{"compound": "VNb3", "space_group": "Fm-3m", "method": "PET-OMAD-S (machine-learned potential)", "shear modulus (Hill average) [GPa]": 17.66, "Young's modulus (Hill average) [GPa]": 50.96, "highest zone-centre vibration of the computed cell [cm⁻¹]": 233.9, "energy of mixing from V and Nb in the Im-3m structure [meV/atom]": 46.77, "Poisson's ratio (Hill average)": 0.443, "longitudinal speed of sound in a polycrystal [km/s]": 4.545}
{"compound": "AgRhIr2", "space_group": "P3m1", "method": "PET-OMat-S (machine-learned potential)", "shear modulus (Hill average) [GPa]": 87.69, "Young's modulus (Hill average) [GPa]": 231.0, "elastic constant C11 [GPa]": 398.9, "elastic constant C12 [GPa]": 148.5, "elastic constant C13 [GPa]": 123.2, "elastic constant C33 [GPa]": 322.6}
{"compound": "half-Heusler CoTiSb", "method": "PBEsol", "shear modulus (Hill average) [GPa]": 81.80, "Young's modulus (Hill average) [GPa]": 209.0, "elastic constant C11 [GPa]": 286.1, "elastic constant C12 [GPa]": 92.05, "elastic constant C44 [GPa]": 72.97, "experimental value": "Young's modulus = 196 GPa (half-Heusler, polycrystal, spark plasma sintered, PEM)"}
{"compound": "cubic GaSb", "method": "PBEsol", "shear modulus (Hill average) [GPa]": 31.01, "Young's modulus (Hill average) [GPa]": 77.48, "elastic constant C11 [GPa]": 80.78, "elastic constant C12 [GPa]": 36.90, "elastic constant C44 [GPa]": 39.10, "Poisson's ratio (Hill average)": 0.249, "experimental value": "shear modulus = 34.2 GPa (isotropic average of measured elastic constants), Young's modulus = 76 GPa (sphalerite), C11 = 88.34 GPa (single crystal, 300 K), C12 = 40.3 GPa (cubic), C44 = 43.25 GPa, Poisson's ratio = 0.248 (isotropic average of measured elastic constants)"}
{"compound": "TlBiS2", "space_group": "R-3m", "method": "PBEsol", "shear modulus (Hill average) [GPa]": 24.78, "Young's modulus (Hill average) [GPa]": 63.38, "elastic constant C11 [GPa]": 87.39, "elastic constant C12 [GPa]": 26.40, "elastic constant C13 [GPa]": 35.15}
{"compound": "rocksalt CsH", "space_group": "Fm-3m", "method": "PBE", "shear modulus (Hill average) [GPa]": 6.89, "Young's modulus (Hill average) [GPa]": 16.55, "elastic constant C11 [GPa]": 21.22, "elastic constant C12 [GPa]": 3.21, "elastic constant C44 [GPa]": 5.75}
{"compound": "AlIn2N3", "space_group": "P-3m1", "method": "PBEsol", "shear modulus (Hill average) [GPa]": 117.1, "Young's modulus (Hill average) [GPa]": 294.4, "elastic constant C11 [GPa]": 365.9, "elastic constant C12 [GPa]": 136.6, "elastic constant C13 [GPa]": 96.99}
{"compound": "Ba3CdO4", "space_group": "Pm-3m", "method": "PBEsol", "shear modulus (Hill average) [GPa]": 36.76, "Young's modulus (Hill average) [GPa]": 96.05, "highest zone-centre vibration of the computed cell [cm⁻¹]": 251.7, "Poisson's ratio (Hill average)": 0.306, "longitudinal speed of sound in a polycrystal [km/s]": 4.525, "transverse speed of sound in a polycrystal [km/s]": 2.391}
{"compound": "SrBa3Cl8", "space_group": "Pm-3m", "method": "PET-OMAD-S (machine-learned potential)", "shear modulus (Hill average) [GPa]": 10.25, "Young's modulus (Hill average) [GPa]": 27.84, "highest zone-centre vibration of the computed cell [cm⁻¹]": 189.3, "energy of mixing from SrCl2 and BaCl2 in the Fm-3m structure [meV/atom]": 4.803, "Poisson's ratio (Hill average)": 0.358, "longitudinal speed of sound in a polycrystal [km/s]": 3.619}
{"compound": "AlB2-type YB2", "method": "PBEsol", "remark": "doubtful", "shear modulus (Hill average) [GPa]": 160.7, "Poisson's ratio (Hill average)": 0.145, "longitudinal speed of sound in a polycrystal [km/s]": 8.653, "transverse speed of sound in a polycrystal [km/s]": 5.575, "elastic Debye temperature [K]": 799.7}
{"compound": "Re3Ta2", "space_group": "R-3m", "method": "PET-OMat-S (machine-learned potential)", "shear modulus (Hill average) [GPa]": 129.9, "Young's modulus (Hill average) [GPa]": 337.5, "elastic constant C11 [GPa]": 455.4, "elastic constant C12 [GPa]": 201.8, "elastic constant C13 [GPa]": 191.0, "elastic constant C33 [GPa]": 443.6}
{"compound": "C40 CrSi2", "space_group": "P6222", "method": "PET-OMAD-S (machine-learned potential)", "shear modulus (Hill average) [GPa]": 142.2, "Young's modulus (Hill average) [GPa]": 345.3, "elastic constant C11 [GPa]": 402.5, "elastic constant C12 [GPa]": 70.05, "elastic constant C13 [GPa]": 121.5, "elastic constant C33 [GPa]": 383.9, "experimental value": "shear modulus = 153.3 GPa (single crystal), Young's modulus = 347 GPa, C11 = 372.2 GPa (single crystal), C12 = 45.3 GPa (single crystal), C13 = 82.6 GPa (single crystal), C33 = 385.2 GPa (single crystal)"}
{"compound": "InN", "space_group": "F-43m", "method": "PBEsol", "shear modulus (Hill average) [GPa]": 52.70, "Young's modulus (Hill average) [GPa]": 139.9, "elastic constant C11 [GPa]": 172.0, "elastic constant C12 [GPa]": 115.9, "elastic constant C44 [GPa]": 80.29, "Poisson's ratio (Hill average)": 0.327}
{"compound": "TiMoHf2N4", "space_group": "I4/mmm", "method": "PET-OMat-S (machine-learned potential)", "shear modulus (Hill average) [GPa]": 110.1, "Young's modulus (Hill average) [GPa]": 291.1, "elastic constant C11 [GPa]": 528.6, "elastic constant C12 [GPa]": 140.4, "elastic constant C13 [GPa]": 132.7, "elastic constant C33 [GPa]": 582.6}
{"compound": "sylvite (KCl)", "method": "PBEsol", "shear modulus (Hill average) [GPa]": 10.01, "Young's modulus (Hill average) [GPa]": 25.48, "elastic constant C11 [GPa]": 43.54, "elastic constant C12 [GPa]": 6.16, "elastic constant C44 [GPa]": 6.42, "experimental value": "shear modulus = 10.5 GPa (treated as isotropic solid), Young's modulus = 25 GPa (cubic, 293 K, polycrystal average from single-crystal data), C11 = 41 GPa (single crystal, 308 K, ultrasonic pulse superposition), C12 = 6.9 GPa (295 K), C44 = 6.29 GPa (rocksalt)"}
{"compound": "In3PSb2", "space_group": "Imm2", "method": "PET-OMAD-S (machine-learned potential)", "shear modulus (Hill average) [GPa]": 21.16, "Young's modulus (Hill average) [GPa]": 55.20, "Poisson's ratio (Hill average)": 0.304, "Vickers hardness (empirical estimate) [GPa]": 3.195, "longitudinal speed of sound in a polycrystal [km/s]": 3.701, "transverse speed of sound in a polycrystal [km/s]": 1.962}
{"compound": "Mo2NbB6", "space_group": "R-3m", "method": "PET-OMAD-S (machine-learned potential)", "shear modulus (Hill average) [GPa]": 168.8, "Young's modulus (Hill average) [GPa]": 419.6, "highest zone-centre vibration of the computed cell [cm⁻¹]": 861.5, "energy of mixing from NbB2 and MoB2 in the P6/mmm structure [meV/atom]": 2.960, "Poisson's ratio (Hill average)": 0.243, "longitudinal speed of sound in a polycrystal [km/s]": 8.222}
{"compound": "AlYScN3", "space_group": "P3m1", "method": "LDA", "shear modulus (Hill average) [GPa]": 132.5, "Young's modulus (Hill average) [GPa]": 330.3, "elastic constant C11 [GPa]": 395.8, "elastic constant C12 [GPa]": 139.2, "elastic constant C13 [GPa]": 107.8}
{"compound": "K2Mg2SbP", "space_group": "Imma", "method": "PET-OMAD-S (machine-learned potential)", "shear modulus (Hill average) [GPa]": 16.23, "Young's modulus (Hill average) [GPa]": 39.80, "highest zone-centre vibration of the computed cell [cm⁻¹]": 313.1, "energy of mixing from KMgSb and KMgP in the P4/nmm structure [meV/atom]": 16, "Poisson's ratio (Hill average)": 0.226, "longitudinal speed of sound in a polycrystal [km/s]": 4.082}
{"compound": "ZnHg2Te3", "space_group": "I-4m2", "method": "LDA", "shear modulus (Hill average) [GPa]": 17.07, "Young's modulus (Hill average) [GPa]": 46.01, "elastic constant C11 [GPa]": 77.09, "elastic constant C12 [GPa]": 30.26, "elastic constant C13 [GPa]": 43.51, "elastic constant C33 [GPa]": 64.00}
{"compound": "Hg4SeS3", "space_group": "P-43m", "method": "PBEsol", "shear modulus (Hill average) [GPa]": 15.04, "Young's modulus (Hill average) [GPa]": 41.52, "highest zone-centre vibration of the computed cell [cm⁻¹]": 260.8, "energy of mixing from HgS and HgSe in the F-43m structure [meV/atom]": 3.943, "Poisson's ratio (Hill average)": 0.380, "longitudinal speed of sound in a polycrystal [km/s]": 3.179}
{"compound": "cubic antiperovskite Sr3NBi", "method": "PET-OMAD-S (machine-learned potential)", "shear modulus (Hill average) [GPa]": 42.71, "Young's modulus (Hill average) [GPa]": 99.27, "elastic constant C11 [GPa]": 108.0, "elastic constant C12 [GPa]": 19.50, "elastic constant C44 [GPa]": 41.72, "highest zone-centre vibration of the computed cell [cm⁻¹]": 408.6}
{"compound": "B2NP", "space_group": "P3m1", "method": "PET-OMAD-S (machine-learned potential)", "shear modulus (Hill average) [GPa]": 160.9, "Young's modulus (Hill average) [GPa]": 385.8, "elastic constant C11 [GPa]": 378.0, "elastic constant C12 [GPa]": 81.39, "elastic constant C13 [GPa]": 111.0, "elastic constant C33 [GPa]": 615.3}
{"compound": "Zn2STe", "space_group": "R3m", "system": "+1.5% biaxial strain in the (0001) plane", "method": "PBEsol", "shear modulus (Hill average) [GPa]": 26.99, "Young's modulus (Hill average) [GPa]": 69.64, "elastic constant C11 [GPa]": 94.67, "elastic constant C12 [GPa]": 34.30, "elastic constant C13 [GPa]": 32.90}
{"compound": "rock-salt MgSe", "space_group": "Fm-3m", "system": "at 4.5 GPa", "method": "PBEsol", "shear modulus (Hill average) [GPa]": 52.22, "Young's modulus (Hill average) [GPa]": 129.5, "elastic constant C11 [GPa]": 167.3, "elastic constant C12 [GPa]": 40.78, "elastic constant C44 [GPa]": 45.92}
{"compound": "InScN2", "space_group": "R-3m", "method": "PET-OMat-S+D3(BJ) (machine-learned potential)", "shear modulus (Hill average) [GPa]": 115.9, "Young's modulus (Hill average) [GPa]": 288.5, "elastic constant C11 [GPa]": 364.0, "elastic constant C12 [GPa]": 109.1, "elastic constant C13 [GPa]": 97.95, "elastic constant C33 [GPa]": 354.6}
{"compound": "A15 SnV3", "space_group": "Pm-3n", "method": "PET-OMAD-S (machine-learned potential)", "shear modulus (Hill average) [GPa]": 41.97, "Young's modulus (Hill average) [GPa]": 116.0, "elastic constant C11 [GPa]": 240.6, "elastic constant C12 [GPa]": 125.5, "elastic constant C44 [GPa]": 33.89, "Poisson's ratio (Hill average)": 0.382}
{"compound": "CsAu", "space_group": "Pm-3m", "method": "PBEsol", "shear modulus (Hill average) [GPa]": 8.27, "Young's modulus (Hill average) [GPa]": 21.06, "elastic constant C11 [GPa]": 22.53, "elastic constant C12 [GPa]": 11.92, "elastic constant C44 [GPa]": 11.14}
{"compound": "Zn2SrN2", "space_group": "P-3m1", "method": "PBEsol", "shear modulus (Hill average) [GPa]": 82.69, "Young's modulus (Hill average) [GPa]": 202.4, "elastic constant C11 [GPa]": 226.0, "elastic constant C12 [GPa]": 57.01, "elastic constant C13 [GPa]": 75.52}
{"compound": "Nowotny–Juza ZnLiN", "method": "PET-OMAD-S (machine-learned potential)", "shear modulus (Hill average) [GPa]": 92.07, "Young's modulus (Hill average) [GPa]": 221.2, "elastic constant C11 [GPa]": 285.9, "elastic constant C12 [GPa]": 41.99, "elastic constant C44 [GPa]": 76.18, "Poisson's ratio (Hill average)": 0.201}
{"compound": "Li3As", "space_group": "P63/mmc", "method": "PET-OMAD-S (machine-learned potential)", "shear modulus (Hill average) [GPa]": 30.01, "Young's modulus (Hill average) [GPa]": 69.78, "elastic constant C11 [GPa]": 88.11, "elastic constant C12 [GPa]": 17.24, "elastic constant C13 [GPa]": 1.29, "elastic constant C33 [GPa]": 94.59}
{"compound": "AlScN2", "space_group": "R-3m", "method": "LDA", "shear modulus (Hill average) [GPa]": 171.7, "Young's modulus (Hill average) [GPa]": 418.7, "elastic constant C11 [GPa]": 504.8, "elastic constant C12 [GPa]": 135.5, "elastic constant C13 [GPa]": 105.0}